Simulation summary

monticellite (CaMgSiO4) (Pnma) was studied in LAK, where its formation enthalpy equals -3.22 eV/atom. Experiment gives it a formation enthalpy of -540.6 kcal/mol (monticellite, 298 K).

Within optB86b-vdW, trigonal Ba3Bi2TeO9 (P-3c1, #165) is found to have a cell parameter a of 6.224 Å and a c of 14.786 Å. In the lab, it shows a = 6.183, c = 14.864 Å (diffraction).

Within DFT-r2SCAN, LuCo3 (R-3m) is found to have a volume per atom of 14.0 Å³ per atom.

orthorhombic Ta2NiS5 (Cmcm, #63) was studied in OFR2, where its volume per atom equals 20.0 Å³ per atom.